Li₂HCl in No. 166, +2% uniaxial deformation along [11̄00] | PBE0@PBE | computed min. direct gap: 5.680 eV
CsCu₂I₃ in No. 63 | HSE03 | computed min. direct gap: 3.354 eV
AlBN2 in P-6m2, at 4.5 GPa | GW (G0W0@PBE) | computed min. direct gap: 3.164 eV
Sc2O3 in R3m, +1% uniaxial strain along [1-100] | WC | computed min. direct gap: 3.525 eV; vs experiment: unstrained Sc2O3 (cubic, Ia-3): band gap = 6.0 eV
SnWO₅ in No. 6 | GW (G0W0@PBE) | computed min. direct gap: 2.151 eV
NaLiNb₂O₆ in No. 146, +3.6% isotropic strain within the (0001) plane | GW (G0W0@PBE) | computed min. direct gap: 4.457 eV
TiSiO₄ in No. 216, +1.5% isotropic strain within the (001) plane | HSE03 | computed min. direct gap: 5.536 eV
wurtzite ZnO in No. 186, -1% uniaxial deformation along [11̄00] | PBE+U | computed min. direct gap: 1.508 eV; vs experiment: unstrained ZnO (wurtzite, P63mc): band gap = 3.2 eV
zinc-blende GaN in F-43m, +2.25% uniaxial strain along [111] | HSE06@PBE | computed min. direct gap: 2.559 eV; vs experiment: unstrained GaN (cubic, F-43m): band gap = 3.3 eV
Sc₂AlN₃ in No. 164, +3% uniaxial deformation along [11̄00] | AM05 | computed min. direct gap: 1.751 eV
LaYO3 in Cm | DFT-LDA | computed min. direct gap: 3.571 eV
Cd₅S₄Se in No. 160, biaxially strained by +1.6% in the (101̄0) plane, cell otherwise fixed | GGA-PBEsol | computed min. direct gap: 0.539 eV
B1 KCl | DFT-LDA | computed min. direct gap: 5.143 eV; vs experiment: band gap = 8.4 eV (rocksalt)
Hf₂ZrTiS₈ in No. 111, external pressure of 2.5 GPa | DFT-LDA | computed min. direct gap: 0.508 eV
Pb₃HfF₁₀ in No. 47 | PBEsol0 | computed min. direct gap: 5.394 eV
GeBi₂Te₄ in No. 119 | HSE (remark: doubtful: the step to a band edge, which was taken from another method's bands, may not hold here) | computed min. direct gap: 0.366 eV; vs experiment: GeBi2Te4 (R-3m): band gap = 0.2 eV